Simulation summary

InGa3N3As (space group Cm), +3% (010) biaxial strain
functional: LDA
average volume per atom: 15.0 Å³/atom

Tl2Au2Se3S (space group Amm2)
functional: r2SCAN
average volume per atom: 27.1 Å³/atom

Cd3Pt4Zn (space group I4/mmm)
functional: r2SCAN
average volume per atom: 16.3 Å³/atom

LaLuTa2O8 (space group C2)
functional: MACE-MPA-0 (machine-learned potential)
average volume per atom: 13.0 Å³/atom

BaSrCoNiO6 (space group F-43m)
functional: HSE06
remark: doubtful
average volume per atom: 11.4 Å³/atom

Y5ScC4 (space group C2/m)
functional: PBEsol
average volume per atom: 19.5 Å³/atom

MgMoN2 (space group P6_3/mmc)
functional: PBEsol
average volume per atom: 9.6 Å³/atom
observed: volume = 9.68 Å³/atom (298 K, diffraction)

YCoSi (space group P4/nmm)
functional: mBEEF
average volume per atom: 17.4 Å³/atom

Ir2MgAl (space group P4/mmm)
functional: HSE06
average volume per atom: 13.9 Å³/atom

Ti3Mo (space group Cmcm)
functional: BEEF-vdW
average volume per atom: 16.5 Å³/atom

chalcopyrite CuGaSe2, at 0.5 GPa
functional: r2SCAN
average volume per atom: 21.7 Å³/atom
observed: CuGaSe2 (I-42d) at ambient pressure: volume = 21.76 Å³/atom (293 K, diffraction)

Al5P3As2 (space group R3m), -2.4% (0001) biaxial strain
functional: PET-OMat-S (machine-learned potential)
average volume per atom: 21.1 Å³/atom

B7N2P4As (space group R3m)
functional: PET-OMat-S (machine-learned potential)
average volume per atom: 10.4 Å³/atom

FePd7 (space group Fm-3m)
functional: r2SCAN+rVV10
average volume per atom: 14.5 Å³/atom

Li2MgGeS4 (space group I-4)
functional: HSE06
average volume per atom: 20.9 Å³/atom

rock-salt TiN (space group Fm-3m), +2% biaxial strain in the (111) plane
functional: LDA
average volume per atom: 9.3 Å³/atom
observed: unstrained TiN (Fm-3m): volume = 9.49 Å³/atom (diffraction)